First-principles data

We ran r²SCAN on NaMn2GaO4 [Pmn21] and found that its ΔE$_f$ is -1.96 eV atom⁻¹. We ran r²SCAN on C15 ScNi$_2$ and found that its ΔE$_f$ is -0.49 eV atom⁻¹. Experiment gives it a formation enthalpy of -129 kJ/mol (powder, direct synthesis calorimetry). We ran GGA-PBE on MnNi5Sb2 [P4/nmm] and found that its ΔE$_f$ is -0.14 eV atom⁻¹. When LiMnO2 [I41/amd] is calculated with r²SCAN+U, the ΔE$_f$ is -2.15 eV atom⁻¹. In the lab, LiMnO2 (Pmmn) shows a formation enthalpy of -839.4 kJ/mol (powder, 300 K). We ran r²SCAN+rVV10 on tetragonal LiCa$_4$Sb$_3$O [I4/mcm] and found that its ΔE$_f$ is -1.58 eV atom⁻¹. We ran r²SCAN+rVV10 on tetragonal LiCa$_4$SbAs$_2$O [I4/mcm] and found that its ΔE$_f$ is -1.64 eV atom⁻¹. When MnNiZn [I4mm] is calculated with r²SCAN, the ΔE$_f$ is -0.21 eV atom⁻¹. When tetragonal Mn$_6$Co$_4$Ga$_2$Al$_3$ [I4/mmm] is calculated with r²SCAN, the ΔE$_f$ is -0.26 eV atom⁻¹. We ran r²SCAN on tetragonal Ba$_2$Fe$_2$O$_5$ [P4/mmm] and found that its ΔE$_f$ is -2.30 eV atom⁻¹. We ran r²SCAN on tetragonal Sr$_2$MnO$_4$ [I4/mmm] and found that its ΔE$_f$ is -2.77 eV atom⁻¹. When trigonal Mn$_6$NiZnSn [P3m1] is calculated with r²SCAN, the ΔE$_f$ is -0.09 eV atom⁻¹. When orthorhombic Cs$_2$Mn$_3$Te$_4$ [Ibam] is calculated with r²SCAN, the ΔE$_f$ is -0.97 eV atom⁻¹.